DFT results

1. trigonal K₃V₃O₈ (P-3m1): r²SCAN+U bulk modulus 60 GPa
2. orthorhombic CaV₄O₆ (Cmcm): HSE06 hybrid DFT magnetic moment 0.0 μB/atom
3. CsCl-type potassium bromide: r2SCAN meta-GGA enthalpy of formation -1.9 eV/atom [experiment: KBr (Fm-3m): formation enthalpy = -2.041 eV/atom (compiled standard enthalpy)]
4. Zr3V3C (Fd-3m): PBEsol+DMFT at 600 K with a fixed double counting magnetic-ion contribution to the states at the poorer edge of the DMFT gap (0 if there is no gap or a wide band sets it) 0.00 %
5. struvite-type NH₄CoPO₄·6H₂O: r²SCAN+U+rVV10 altermagnetic (AM) stabilisation energy ΔE = min(E_non-AM) − min(EAM) 0.0 meV per magnetic atom
6. MnCrF5 (C2/c): r²SCAN+U crystal density 3.71 g/cm^3, E_hull (compound itself excluded from the hull) 15 meV/atom [experiment: MnCrF5 (orthorhombic): density = 3.72 g/cm³]
7. (210) cubic LiIr₂Si surface (Fm-3m): r2SCAN meta-GGA E_vac − EF 3.9 eV
8. brownmillerite Sr₂In₂O₅: G0W0 from HSE06 smallest direct quasiparticle gap from G0W0 on top of HSE06 3.23 eV, excess of the smallest direct quasiparticle bandgap over the fundamental one in one-shot GW from HSE06 0.00 eV
9. trigonal SiAs₄Te₇ (P-3m1): HSE06 hybrid DFT calculated min. direct gap 0.32 eV, calculated electronic band gap Eg with SOC included 0.00 eV
10. trigonal NaCe(SO₄)₂·H₂O (P3₂): r²SCAN+U (remark: the magnetic order is undecided) maximum atomic magnetic moment μ_max 0.95 μ_B, saturation magnetization 0.06 T, E(lowest non-FM order) − E(FM) 0.0 meV per magnetic atom
11. orthorhombic TiGeO₄ (Cmmm): HSE06 hybrid DFT calculated min. direct gap 2.90 eV
12. BaSrSiS4 (P21/m), (010) surface: r²SCAN+rVV10 surface energy 0.5 J m-2
13. cubic CaCu₃Sn₄O₁₂ (Im-3): r²SCAN+U maximum atomic magnetic moment μ_max 0.70 μ_B, saturation magnetization 0.16 T, E(lowest non-FM order) − E(FM) 0.6 meV per magnetic atom
14. tetragonal Sm₂Ru₅Ga₉ (I4/mmm): r2SCAN meta-GGA (remark: 4f moments left out) magnetic moment 0.0 μB/atom
15. rhombohedral magnesium hafnate (R3c): HSE06 hybrid DFT calculated band gap 6.9 eV
16. orthorhombic manganese(II) orthovanadate (Cmce), double counting: fixed, bands: pbesol, kelvin: 600: PBEsol+DMFT at 600 K with a fixed double counting, paramagnetic DMFT spectral gap in the paramagnetic state 2.36 eV, maximum single-axis long-lived local moment of the paramagnetic phase from DMFT 4.75 μ_B, maximum instantaneous local moment along a single axis (DMFT) 4.78 μ_B
17. tetragonal Li₄TaO₄ (I4/m): r2SCAN meta-GGA enthalpy of formation -2.4 eV/atom
18. BaBe(PO4)F (Cc): HSE06 hybrid DFT calculated min. direct gap 8.34 eV
19. 2H-silver aluminium oxide: r²SCAN+rVV10 crystal density 6.35 g/cm^3, E_hull (compound itself excluded from the hull) -59 meV/atom, cohesive energy per atom 5.38 eV/atom
20. ZnAs2 (P21/c): r2SCAN meta-GGA optical dielectric constant calculated with r2SCAN 11.38
21. rocksalt strontium monoselenide: r²SCAN+rVV10 crystal density 4.55 g/cm^3, E_hull (compound itself excluded from the hull) -511 meV/atom, cohesive energy per atom 4.71 eV/atom [experiment: density = 4.54 g/cm³, cohesive energy = 776 kJ/mol (heats of formation)]
22. ZnIn2SnO6 (R3): r2SCAN meta-GGA average volume per atom 12 Å³ per atom
23. rhombohedral silver bismuth ditelluride (R-3m): r²SCAN+rVV10 average volume per atom 29 Å³ per atom [experiment: AgBiTe2 (P-3m1): volume = 29.89 Å³/atom (diffraction)]
24. rhombohedral Ni₇(TeO₃)₆Cl₂ (R-3): r²SCAN+U bulk modulus 55 GPa